DFT results

[DFT (LDA)] hexagonal intermetallic RhCo(11-20) surface (P-6m2), 6.5 Å film: E_vac − EF = 4.5 eV
[DFT-PBE] TaWC (P3m1), (11-20) surface, 9.2 Å film: E_vac − EF = 4.0 eV
[DFT (LDA)] orthorhombic Nb1 P1 Se1(001) surface (Immm), 6.2 Å film: E_vac − EF = 5.1 eV
[PBE+rVV10L] Ni2MgSn (Fm-3m), (110) surface, 8.6 Å film: E_vac − EF = 4.2 eV
[AM05] tetragonal vanadium sulfide V5S4(110) surface (I4/m), 18.8 Å film: E_vac − EF = 3.5 eV
[DFT (LDA)] orthorhombic intermetallic Ta3Ti(010) surface (Cmmm), 9.3 Å film: E_vac − EF = 4.4 eV
[DFT-PBEsol] marcasite-type RuTe2(010) surface, 12.8 Å film: E_vac − EF = 4.7 eV
[PBE+D3(BJ)] monoclinic Se2 Te2 Ti1 Zr1 (Pm), nanosheet, 1 layer: E_vac − EF = 4.9 eV
[revPBE] MnP-type NiSi (Pnma), (100) surface, 5.2 Å film: E_vac − EF = 4.7 eV [experiment: NiSi (Pnma): work function = 4.82 eV]
[DFT-PBE] intermetallic TaMo, slab model of the (010) surface, about 14 Å thick ({110} on the underlying cubic axes): E_vac − EF = 4.7 eV
[DFT-HSE06] Sb, slab model of the (0001) surface, about 11 Å thick, with Sn for the outermost Sb (remark: doubtful: this k-mesh is coarse for a metal): E_vac − EF = 4.7 eV
[PBE+D3(BJ)] monoclinic tantalum tungsten sulfide TaWS4 (C2/m), nanosheet, 1 layer: E_vac − EF = 5.8 eV
[DFT (LDA)] nickel sulfide Ni3S2, slab model of the (10-11) surface, about 8 Å thick: E_vac − EF = 5.0 eV
[DFT (LDA)] rhombohedral tantalum sulfide TaS2 (R-3m), nanosheet, 2 layers: E_vac − EF = 5.4 eV [experiment: TaS2 (P63/mmc): work function = 5.6 eV]
[DFT-PBE] TiSnS4, sheet, under -3% of biaxial strain in its plane: E_vac − EF = 6.2 eV
[DFT-PBEsol] trigonal tantalum molybdenum nitride TaMoN2(10-10) surface (P-3m1), 7.5 Å film: E_vac − EF = 4.5 eV
[DFT-PBEsol] rhombohedral intermetallic CuZn(10-10) surface (R-3m), 4.5 Å film: E_vac − EF = 4.5 eV
[DFT-PBE] CdSe (Fm-3m), (001) surface, 14.3 Å film: E_vac − EF = 5.0 eV
[RPBE] C49 TiSi2(100) surface (Cmcm), 7.1 Å film: E_vac − EF = 4.2 eV [experiment: TiSi2 (Fddd): work function = 4.1 eV]
[DFT-PBE] monoclinic Ge1 Si1 Ti2(100) surface (C2/m), 6.6 Å film: E_vac − EF = 3.6 eV
[DFT-PBE] tetragonal C1 Hf1 N1 Zr1(110) surface (P4/mmm), 9.2 Å film: E_vac − EF = 3.0 eV
[optB88-vdW] PtCuAl4 (R-3m), (11-20) surface, 6.2 Å film: E_vac − EF = 4.7 eV
[DFT-PBEsol] NiAs-type TiS(10-10) surface, 11.1 Å film: E_vac − EF = 4.0 eV
[DFT-PBEsol] tetragonal strontium cobalt arsenide SrCo2As2(101) surface (I4/mmm), 7.4 Å film: E_vac − EF = 4.0 eV